Computed values

Bi2SSeTe (R3m), sheet, 1 layer by PET-OMat-S+D3(BJ) (machine-learned potential) -> formation energy from the elements -0.32 eV per atom
cubic Al3BP4 (P-43m) by DFT-LDA -> ρ_calc 2.539 g/cm^3, average nearest-neighbor distance ⟨d_NN⟩ 2.147 Å, unit-cell parameter a 5.205 Å, average distance from B to its 4 nearest neighbors 2.033 Å, average distance from Al to its 4 nearest neighbors 2.337 Å
trigonal InScN2 (P3m1) by MACE-MPA-0 (machine-learned potential) -> average volume per atom 15.2 Å³ per atom
4H-zinc sulfide, (0001) biaxial strain, ε_∥ = +2.4% by GGA-PBE -> unit-cell parameter a 3.941 Å, lattice constant c 12.42 Å; vs expt.: unstrained ZnS (4H, P63mc): a = 3.82, c = 12.48 Å
Fe4Ni (I4/mmm), (001) surface, 7.1 Å film by GGA-PBE (remark: doubtful) -> electronic DOS in a window of about ±0.2 eV centered on the Fermi energy 1.288 states/eV per atom
trigonal PtHfSe4 (P-3m1) by r2SCAN+D3(BJ) -> unit-cell parameter a 3.722 Å, lattice constant c 11.70 Å
tetragonal sodium tetrasulfide (I-42d), Se_S center (4-fold site), sublattice concentration 1/16 by r²SCAN (remark: doubtful: it includes the strain energy of another functional's geometry) -> energy of substitution 0.14 eV
hexagonal zirconium nitride (P63/mmc), V_N⁰ center, 36-atom simulation cell, N-rich chemical potentials by GGA-PBEsol -> formation energy E_f 3.61 eV
rhombohedral aluminum carbide by PBEsol+D3(BJ) -> computed largest spacing between adjacent energy levels near the Fermi level 1.241 eV, computed E_LUMO − E_HOMO 1.241 eV; vs expt.: band gap 2.3 eV (single crystal, optical absorption)
ScAg2Al (Fm-3m), (110) surface, 4.6 Å film by GGA-PBEsol -> average nearest-neighbor distance ⟨d_NN⟩ 2.737 Å, geometric slab thickness excluding atomic radii 2.422 Å, minimum atomic pair distance r_min 2.724 Å
ZnSiN2 (R3m) by GGA-PBE -> average volume per atom 10.8 Å³ per atom
orthorhombic MoWGeSi3 (Amm2), Cu_Ge center, sublattice concentration 1/6 by r²SCAN -> electronic DOS in a window of about ±0.4 eV centered on the Fermi energy 0.243 states/eV per atom
hexagonal Mg2Cl3Br (11-20) (P-6m2), film thickness 8.6 Å by PBE+D3(BJ) -> computed E_g 3.15 eV
rock salt titanium carbide (Fm-3m) by GGA-PBEsol -> electronic DOS in a window of about ±0.4 eV centered on the Fermi energy 0.161 states/eV per atom, orientationally averaged unscreened plasma frequency 3.595 eV, direction-averaged ρλ 23.41 10⁻¹⁶ Ω m²
rhombohedral cesium hexafluoroantimonate (11-20) (R-3), film thickness 3.8 Å by GGA-PBE -> computed direct band gap 5.767 eV
hexagonal hafnium carbide (0001) (P63/mmc), film thickness 4.6 Å by WC -> conduction band minimum below the vacuum level 3.00 eV
tetragonal SrBa3F4I4 (I4mm) by GGA-PBE -> formation energy from the elements -2.94 eV per atom
tetragonal VTiO4 (100) (I-4m2), film thickness 5.6 Å by r²SCAN -> magnetization M 0.17 μB/atom
rhombohedral Sn2STe (11-20) (R-3m), film thickness 6.4 Å by PET-OMAD-S (machine-learned potential) -> surface energy γ 0.51 J/m^2
Si2CGe (R3m), (11-20) surface, 6.7 Å film by GGA-PBE (remark: doubtful) -> electronic DOS in a window of about ±0.2 eV centered on the Fermi energy 0.321 states/eV per atom
hexagonal antiperovskite Ba3NaN (11-20), film thickness 16.7 Å by GGA-PBEsol -> surface energy γ 0.28 J/m^2
B20-type manganese monogermanide (001), film thickness 9.5 Å by DFT-LDA (remark: doubtful: it includes the strain energy of another functional's geometry) -> surface energy γ 1.86 J/m^2
ZrPtSe3Te (P3m1) by optB88-vdW -> electronic DOS in a window of about ±0.4 eV centered on the Fermi energy 0.230 states/eV per atom
ScCu2AlO4 (C2/m), (010) surface, 4.5 Å film by GGA-PBEsol -> average nearest-neighbor distance ⟨d_NN⟩ 1.836 Å, geometric slab thickness excluding atomic radii 3.170 Å, minimum atomic pair distance r_min 1.750 Å